Simulation summary

optPBE-vdW gives Li3NbO4 (space group C2/m) a volume of 10 Å³/atom. Experimentally, it has a volume of 9.48 Å³/atom (300 K, diffraction). r²SCAN predicts that AsGa2N (space group R3m) has a volume of 17 Å³/atom. BEEF-vdW predicts that FeIr3 (space group Pm-3m) (-1.6% uniaxial strain along [001]) has a volume of 14 Å³/atom. PBEsol predicts that PtSi3Sr (space group I4mm) has a volume of 18 Å³/atom. r²SCAN predicts that InGa3PBi3 (space group Pmm2) has a volume of 30 Å³/atom. optB88-vdW gives Al3Co2W3 (space group P-62m) a volume of 15 Å³/atom. r²SCAN predicts that In4NP2As (space group Pm) (-2% biaxial strain in the (100) plane) has a volume of 23 Å³/atom. PBEsol predicts that As4Ga3In3Sb2 (space group P3m1) has a volume of 27 Å³/atom. PBEsol predicts that InMnNb (space group P63/mmc) has a volume of 17 Å³/atom. LDA gives F6PtTa (space group C2/m) a volume of 13 Å³/atom. optPBE-vdW gives delafossite CuGaO2 a volume of 11 Å³/atom. In experiments on it, the volume is 11.32 Å³/atom (diffraction). MACE-MPA-0 (machine-learned potential) gives Fe3Si (space group Fm-3m) a volume of 11 Å³/atom. As measured, it has a volume of 11.34 Å³/atom (diffraction). PBEsol gives SrCa3SiGe (space group Pmc21) a volume of 28 Å³/atom. rev-vdW-DF2 gives Bi3SbSeTe5 (space group Pm) (+0.5% biaxial strain in the (001) plane) a volume of 33 Å³/atom. r2SCAN+rVV10 predicts that Co3PdS4Se4 (space group C2/m) has a volume of 17 Å³/atom. HSE06+D3 predicts that HfSe3 (space group P21/m) has a volume of 24 Å³/atom.